First-principles data

Zr2AsTe (P63/mmc) by r2SCAN -> ρ 7.03 g/cm³, energy above the lowest-energy combination of other phases -7 meV/atom, cohesive energy (E_coh) 5.32 eV/atom, D(EF) 0.42 per eV per atom
La2MgReO6 (R-3) by r2SCAN -> largest atom-resolved magnetic moment 1.37 Bohr magnetons, magnetic polarization J 0.00 T, energy of the lowest non-ferromagnetic order relative to the ferromagnetic state -19 meV per magnetic atom
BaGe2S5 (C2) by r2SCANh -> computed band gap Eg 3.6 eV
Si3B2C4S (I-4m2) by HSE06 -> computed minimum direct energy gap 2.60 eV
CsPb2FeO6 (C2/m) by r2SCAN+rVV10 -> compression modulus 50 GPa
RbCoO2 (C2/c) by r2SCAN+U -> net spin moment 0.0 μB/atom
Ti3Sb (Pm-3n) by r2SCAN -> cell volume per atom 18 A^3/atom [lab value: volume 17.76 Å³/atom (diffraction)]
Na7Ge2SbO10 (C2/m) by r2SCAN -> cell volume per atom 11 A^3/atom
YB2C2 (P4/mbm) by PBE -> net spin moment 0.0 μB/atom
Ba8PdTe5O24 (R3m) by r2SCAN -> computed band gap Eg 0.9 eV
MgTiWB6 (R3m) by PBE -> cell volume per atom 9 A^3/atom
Sr2SiS4 (P21) by HSE06 -> computed minimum direct energy gap 3.95 eV [lab value: Sr2SiS4 (monoclinic P21/m): band gap 4.35 eV (powder, diffuse reflectance)]